Simulation summary

formula & symmetry & case & method & result & observed \\
\hline
Pb3O4 & P42/mbc & Al substituting for Pb (3-fold site), 1 in 12 & AM05 & calculated largest gap near E$_{F}$ 1.154 eV; calculated E$_{LUMO}$ − E$_{HOMO}$ 0.000 eV & undoped Pb3O4 (red lead, P42/mbc): band gap 2.14 eV \\
gamma-nickel orthosilicate & - & - & HISS & calculated largest gap near E$_{F}$ 5.867 eV; calculated E$_{LUMO}$ − E$_{HOMO}$ 5.867 eV; maximum atom-resolved spin moment 1.767 Bohr magnetons & Ni2SiO4 (Pnma): ordered moment 2.03 μB (for Ni, 2 K, neutron powder diffraction) \\
Cd2Hg3S3Se2 & Imm2 & - & TASK & calculated largest gap near E$_{F}$ 0.834 eV; calculated E$_{LUMO}$ − E$_{HOMO}$ 0.834 eV & - \\
HgGaTeI & - & substitutional Ge impurity at the Ga site ($\mathrm{Ge_{Ga}}$) in a sheet, site fraction 1/9 & r2SCAN & calculated largest gap near E$_{F}$ 1.039 eV; calculated E$_{LUMO}$ − E$_{HOMO}$ 0.000 eV & - \\